Computed values

Crystal & Space group & Case & Method & Remark & Calculated electronic band gap [eV] & experiment \\
\hline
double perovskite Ba$_2$ZnWO$_6$ & - & - & HSE06+D3 & - & 4.59 & - \\
hexagonal YAlO$_3$ & - & on the r2SCAN structure & mTASK & - & 6.39 & - \\
brannerite-type MgV2O6 & C2/m & - & DFT (PBE) & it relaxed far from the starting structure & 2.46 & - \\
chalcopyrite AgAlSe$_2$ & - & on the r2SCAN structure & G0W0 from HSE06 & - & 2.84 & band gap 2.55 eV (chalcopyrite) \\
CaNb2O6 & Pbcn & - & DFT (PBE) & - & 3.77 & - \\
Sr2Si5N8 & Pmn21 & on the r2SCAN structure & hybrid DFT (HSE06) & - & 4.46 & optical gap 4.4 eV (approximate, reflection spectrum) \\
TlSe-type TlS & - & on the r2SCAN+rVV10 structure & DD-r2SCANH with spin-orbit coupling & - & 1.17 & band gap 0.9 eV \\
orthorhombic RbCuZrS$_3$ & Cmcm, #63 & - & r2SCAN0 & - & 2.41 & band gap 1.44 eV (diffuse reflectance) \\